Computed values

PET-OMat-S (machine-learned potential) predicts that ZrV2C (Cmcm) (remark: without LO-TO splitting) has a highest Γ-point phonon frequency of 502 cm⁻¹.

SevenNet-l3i5 (machine-learned potential) gives rock-salt InN (-2.4% biaxial strain parallel to (001)) (remark: without LO-TO splitting) a highest Γ-point phonon frequency of 353 cm⁻¹. Measurements on InN (F-43m) find a highest zone-centre phonon of 457 cm⁻¹ (film, Raman scattering).

PET-OMAD-S (machine-learned potential) predicts that rhombohedral Au2CuSn4 (R-3m) (remark: without LO-TO splitting) has a highest Γ-point phonon frequency of 205 cm⁻¹.

PET-OMat-S (machine-learned potential) gives hexagonal La3IrCuNiAl3 (P-62m) (remark: without LO-TO splitting) a highest Γ-point phonon frequency of 312 cm⁻¹.

rVV10 predicts that CdSnSeTe (P3m1) (remark: without LO-TO splitting) has a highest Γ-point phonon frequency of 174 cm⁻¹.

MACE-MPA-0 (machine-learned potential) predicts that trigonal CuCdZn2O4 (P3m1) (remark: without LO-TO splitting) has a highest Γ-point phonon frequency of 485 cm⁻¹.

rVV10 gives urea phase IV (CH4N2O) (at 2 GPa) (remark: without LO-TO splitting) a highest Γ-point phonon frequency of 3479 cm⁻¹.

PET-OMAD-S (machine-learned potential) predicts that MgZnSnAl2 (I4mm) (remark: without LO-TO splitting) has a highest Γ-point phonon frequency of 283 cm⁻¹.